Calculated properties

NiB [No. 62] by DFT (PBEsol) -> volume 7.9 Å³ per atom [observed: NiB (Cmcm): volume = 8.02 Å³/atom (diffraction)]
Pd2AgB [R3m] by PET-OMat-S (machine-learned potential) -> volume 14.4 Å³ per atom
Ag3SbS2TeSe [P1] by DFT (r2SCAN) -> volume 26.8 Å³ per atom
LuHfN [No. 187] by r2SCAN+SOC -> volume 16.6 Å³ per atom
Zn2HgBiI3 [Pm] by DFT (PBEsol) -> volume 38.5 Å³ per atom
Cr3Ge [No. 221] by DFT (LDA) -> volume 11.4 Å³ per atom
Mg3V2O8 [Cmce], +1% biaxial strain in the (001) plane by PET-MAD-S 1.6+D3(BJ) (machine-learned potential) -> volume 11.0 Å³ per atom
Bi2SSeTe [No. 11] by vdW-DF2 -> volume 34.7 Å³ per atom
ordered Al0.5Ga0.5N [No. 123] by DFT (r2SCAN) -> volume 8.9 Å³ per atom
SrAg2Ga [No. 166] by HISS -> volume 25.1 Å³ per atom
RaPbSO6 [No. 149] by r2SCAN+rVV10 -> volume 15.1 Å³ per atom
TiRh2Li [No. 123] by HSEsol -> volume 12.9 Å³ per atom
Sr2AlNbO6 [No. 225] by OFR2 -> volume 11.7 Å³ per atom
TaRh2Cu [No. 225] by DFT (r2SCAN) -> volume 14.2 Å³ per atom
tetragonal YNbO4 [I41/a], +0.8% biaxial strain in the (001) plane by DFT (PBEsol) -> volume 12.3 Å³ per atom [observed: unstrained YNbO4 (C2/c): volume = 12.36 Å³/atom (diffraction)]
BeCdGe2As4 [No. 82] by DFT (r2SCAN) -> volume 22.4 Å³ per atom
Pd2Cu3In3 [No. 189] by PET-OMat-S (machine-learned potential) (remark: doubtful: it relaxed to a cell whose proportions differ from the given one's by over 8%) -> volume 17.3 Å³ per atom
NaTlSe2 [No. 166] by DFT (r2SCAN) -> volume 25.4 Å³ per atom
CsClF [I4/mmm] by TPSS -> volume 30.4 Å³ per atom
BiTeF [No. 186], -2% equibiaxial strain in (0001) by PBE0-1/3+SOC -> volume 28.7 Å³ per atom
Pt [R-3m] by PET-OMat-S (machine-learned potential) -> volume 15.7 Å³ per atom [observed: Pt (Fm-3m): volume = 15.09 Å³/atom (diffraction)]
Cd5HgSe4Te2 [No. 156] by hybrid DFT (HSE06) -> volume 31.1 Å³ per atom
GeSi9C2 [Pmm2], +0.8% uniaxial strain along [100] by GFN1-xTB (tight binding) -> volume 18.0 Å³ per atom
In2TeSe [Cm], +3% uniaxial strain along [010] by optB88-vdW (remark: doubtful: it relaxed to a cell whose proportions differ from the given one's by over 8%) -> volume 31.4 Å³ per atom
V6Mo3ZnSn2 [No. 71] by DFT (r2SCAN) (remark: doubtful) -> volume 15.5 Å³ per atom
Sc3InN4 [P-43m] by DFT (r2SCAN) -> volume 14.7 Å³ per atom
hexagonal Mg3BN3 by DFT (PBEsol) -> volume 12.4 Å³ per atom [observed: volume = 12.46 Å³/atom (diffraction)]
MnIr2 [No. 65] by SevenNet-l3i5 (machine-learned potential) -> volume 13.5 Å³ per atom
TiFe4Au [No. 216] by r2SCAN+rVV10 (remark: doubtful) -> volume 13.3 Å³ per atom
TiWAl [No. 194] by DFT (PBEsol) -> volume 15.3 Å³ per atom
Ga3AlN4 [R-3m] by DFT (LDA) -> volume 9.0 Å³ per atom
Ga4AlN5 [I-4m2] by DFT (PBEsol) -> volume 11.2 Å³ per atom